DFT results

| compound | space group | case | theory | remark | incompressibility [GPa] | measured |
|---|---|---|---|---|---|---|
| WC | P4/nmm | - | DFT-r2SCAN | - | 362 | WC (P-6m2): bulk modulus = 397 GPa (powder, synchrotron XRD in a diamond anvil cell) |
| C21H12OSe2 | P2/c | - | MACE-MPA-0+D3(BJ) (machine-learned potential) | doubtful: it relaxed to a cell whose proportions differ from the given one's by over 8% | 19 | - |
| Ni3Fe | P63/mmc | - | DFT-HSE06 | - | 170 | - |
| Cd5Hg2Se7 | R3m | - | SevenNet-l3i5 (machine-learned potential) | - | 44 | - |
| La3Pd4Hg4 | Immm | - | DFT-r2SCAN | - | 85 | - |
| AlNiO3 | R3c | - | MACE-MPA-0 (machine-learned potential) | - | 181 | - |
| CrRh | R-3m | - | MACE-MPA-0 (machine-learned potential) | not the ground state | 180 | - |
| MnFe2Pd2Ni7 | Pmm2 | - | MACE-MPA-0 (machine-learned potential) | - | 185 | - |
| Y4SiPTeSe | Imma | C2/m order with 100% unlike pairs | DFT-PBEsol | - | 77 | - |
| TiCo3 | I4/mmm | - | DFT-PBEsol | - | 208 | - |
| Ga3Te2Se2 | C2/m | - | PET-OMat-S (machine-learned potential) | - | 32 | - |
| FeRh2In | Pm-3m | - | PET-OMat-S (machine-learned potential) | - | 168 | - |
| VFe3 | Pm-3n | - | DFT-r2SCAN | doubtful | 152 | - |
| Nb3V3Fe2 | C2/m | - | PET-OMat-S (machine-learned potential) | - | 181 | - |
| MoAg2 | Immm | - | SevenNet-0 (machine-learned potential) | - | 134 | - |
| PtAu4Cu3 | Pmmm | on the lattice of NiAu4Cu3 | DFT-r2SCAN | - | 218 | - |
| CaCo2Ga2 | I4/mmm | on the lattice of CaCo2Si2 | DFT-r2SCAN | - | 144 | - |
| KAlTe2 | P42/m | - | SevenNet-l3i5+D3(BJ) (machine-learned potential) | - | 7 | - |
| Ti5Ni3 | P4/mmm | - | SevenNet-0 (machine-learned potential) | - | 146 | - |
| Pt5Au | P4/mmm | - | HSE03 | - | 241 | - |
| MgCdY6Zn4 | P4/mmm | - | MACE-MPA-0 (machine-learned potential) | - | 52 | - |
| Cu8GaGe2 | Immm | - | DFT-PBEsol | - | 135 | - |
| Sr3SnSe | Pm-3m | - | optB86b-vdW | - | 30 | - |
| V3Ru4Zn | R-3m | - | PET-OMat-S (machine-learned potential) | - | 225 | - |
| dry ice (CO2) | - | - | BEEF-vdW | - | 10 | bulk modulus = 6.35 GPa (150 K, adiabatic) |
| PtCoGeSi | Pm | - | SevenNet-0 (machine-learned potential) | - | 154 | - |
| ZnSnCl6 | R-3 | - | PET-MAD-S 1.6 (machine-learned potential) | - | 35 | - |
| NbMnPtAl | F-43m | - | DFT-HSE06 | doubtful: the cell is unstable against strain in DFT | 155 | - |
| Ti3Ru2Al | P4/mmm | - | PET-OMat-S (machine-learned potential) | - | 164 | - |
| FePtNi14 | Amm2 | - | MACE-MPA-0 (machine-learned potential) | - | 212 | - |
| AlB2-type CrB2 | P6/mmm | - | r²SCAN+rVV10 | doubtful | 253 | bulk modulus = 240.2 GPa (single crystal, 300 K, rectangular parallelepiped resonance) |
| cubic BaZrO3 | Pm-3m | - | DFT-r2SCAN | - | 164 | - |